Calculated properties

| Crystal | Space group | System | Functional | Remark | Result | lab value |
|---|---|---|---|---|---|---|
| MgCo6P4 | P-6m2 | under uniaxial strain of +2% in the [0001] direction | DFT (PBEsol) | - | volume per atom 11.1 Å³ per atom | unstrained MgCo6P4 (P-6m2): volume = 11.62 Å³/atom (diffraction) |
| CsCl-type CoGa | - | - | DFT-LDA | - | density of electronic states g(E) within roughly 0.2 eV on either side of the Fermi level 0.618 states/eV per atom; average Fermi velocity 2.624 10⁵ m/s | - |
| B2 YAu | Pm-3m | - | DFT (PBEsol) | - | elastic modulus C44 37.77 GPa; Hill-averaged Poisson ratio 0.335; aggregate compressional wave velocity V_P 3.670 km s⁻¹; polycrystalline transverse sound velocity 1.829 km s⁻¹; Debye temperature from elastic constants 216.9 K | - |
| Co2RhNiP2 | P-62m | - | DFT (r2SCAN) | doubtful | density of electronic states g(E) within roughly 0.4 eV on either side of the Fermi level 0.600 states/eV per atom; electron spin polarization in an energy window around E_F -60.59 % | - |
| TiSiC2 | P63mc | +1.5% uniaxial strain along [0001] | DFT (PBE) | - | mean lateral strain ε_lat -0.304 % | - |
| B2 RuTi | - | - | DFT (PBE) | - | elastic modulus C44 87.45 GPa; Hill-averaged Poisson ratio 0.283; aggregate compressional wave velocity V_P 6.524 km s⁻¹; polycrystalline transverse sound velocity 3.589 km s⁻¹; Debye temperature from elastic constants 487.2 K | - |
| In2AlP3 | I-4m2 | - | SCAN | - | volume per atom 23.7 Å³ per atom | - |
| HfSn3O8 | Fmm2 | 3 GPa | HSE06@PBE | - | calculated band gap 4.60 eV | - |
| TiMn2 | P63/mmc | biaxial ε_∥ = +1.2%, (0001) plane | DFT (r2SCAN) | - | magnetic moment per atom 1.58 μB per atom | - |
| MgCd3Zn2Te6 | P3m1 | - | SevenNet-l3i5+D3(BJ) (machine-learned potential) | - | bulk modulus B 41 GPa | - |
| HgFeBO4 | Ccc2 | - | PBE+U | - | formation energy from the elements -1.75 eV per atom | - |
| WMoCuAl5 | P4/mmm | under biaxial strain of +1.6% in the (001) plane, other dimensions fixed | PW91 | doubtful | density of electronic states g(E) within roughly 0.2 eV on either side of the Fermi level 0.137 states/eV per atom | - |
| ErAgOS | I-4m2 | - | DFT (r2SCAN) | doubtful | density of electronic states g(E) within roughly 0.2 eV on either side of the Fermi level 1.200 states/eV per atom | - |
| NiCuSe2S2 | P2/m | +6.75% shear strain between [010] and [100] | DFT (PBEsol) | - | density of electronic states g(E) within roughly 0.2 eV on either side of the Fermi level 0.548 states/eV per atom; strain energy per atom 3.709 meV atom⁻¹; shear stress σ_s 1.012 GPa | - |
| greenockite (CdS) | - | under uniaxial strain of -1% in the [11-20] direction | DFT (PBEsol) | doubtful | ε_∞ (isotropic average) 6.286; orientationally averaged refractive index in the long-wavelength limit 2.507 | unstrained CdS (P63mc): electronic permittivity = 5.3; unstrained CdS (greenockite, P63mc): refractive index = 2.5 |
| HfCo2Si | P4/mmm | under uniaxial strain of -1% in the [110] direction | DFT (PBEsol) | - | cell parameter a 2.767 angstrom; cell length c 6.489 angstrom; density ρ 10.84 g/cm³; mean nearest-neighbour distance 2.446 angstrom; d_min(Hf–first shell) 2.735 angstrom; maximum first-shell Hf–neighbour separation r_max 2.767 angstrom | - |